NaIrS2 [P-3m1] was studied in r²SCAN, where its V/N equals 17.9 Å3/atom.

Within r²SCAN, Al4PSb3 [Cm, #8] is found to have a V/N of 27.1 Å3/atom.

SrVAlS4 [P4/nbm] was studied in PBEsol, where its V/N equals 22.9 Å3/atom.

Rh4Al3GaGe2 [Cm] was studied in PBEsol, where its V/N equals 15.3 Å3/atom.

Within PBEsol, antifluorite dimagnesium silicide is found to have a V/N of 21.1 Å3/atom. As measured, it has a volume of 21.22 Å³/atom (diffraction).

Fe8Ga [Immm] was studied in r²SCAN (remark: doubtful), where its V/N equals 12.0 Å3/atom.

Within PBEsol, La2Rh3Zn [P63/mmc, #194] is found to have a V/N of 18.3 Å3/atom.

χ-WCo3 was studied in MACE-MPA-0 (machine-learned potential), where its V/N equals 11.6 Å3/atom. In the lab, it shows a volume of 11.69 Å³/atom (diffraction).

Li2RaSnSe4 [I-42m, #121] was studied in r²SCAN, where its V/N equals 28.3 Å3/atom.

Within PBEsol, NbAu4Ag [P4/mmm, #123] is found to have a V/N of 16.9 Å3/atom.

NbMoCr2C2 [P4mm] was studied in r²SCAN, where its V/N equals 11.2 Å3/atom.

PdCoNiAuIn6 [Pm] was studied in r²SCAN, where its V/N equals 19.3 Å3/atom.